First-principles data

At the r2SCAN meta-GGA level, CdZn₃S₃Te in P3m1 (at 2 GPa) shows a volume of 22.5 Å³ per atom.
At the BLYP level, Mo₃IrCuAl₃ in P3m1 shows a volume of 16.6 Å³ per atom.
At the PET-OMAD-S (machine-learned potential) level, AgInS2 in P-4m2 shows a volume of 23.9 Å³ per atom. As measured, AgInS2 (R-3m) has a volume of 19.76 Å³/atom (diffraction).
According to DFT-LDA, Pb₃Sb₂S₄Te₂ in R-3m has a volume of 26.3 Å³ per atom.
At the r2SCAN meta-GGA level, Ga₅As₄P in Imm2 shows a volume of 22.2 Å³ per atom.
At the PET-OMat-S (machine-learned potential) level, Na₂GeBrCl₃ in Amm2 shows a volume of 27.3 Å³ per atom.
According to PET-OMAD-S+D3(BJ) (machine-learned potential), TlPS₂Se₂ in C2 has a volume of 24.1 Å³ per atom.
At the MACE-MPA-0 (machine-learned potential) level, V₅Pd in Cmmm (at 1.5 GPa) shows a volume of 13.5 Å³ per atom.
According to HSE06 hybrid DFT, BeB2C2 in Pnnm has a volume of 7.4 Å³ per atom.
At the rev-vdW-DF2 level, berndtite (SnS₂) in P-3m1 (uniaxial strain ε = -0.8% along [11-20]) shows a volume of 22.9 Å³ per atom.
At the DFT-LDA level, Li₃H₃I₂ClBr₃ in Cm shows a volume of 21.6 Å³ per atom.
According to HSE06+D3(BJ), AsSe₅F in P1 has a volume of 24.5 Å³ per atom.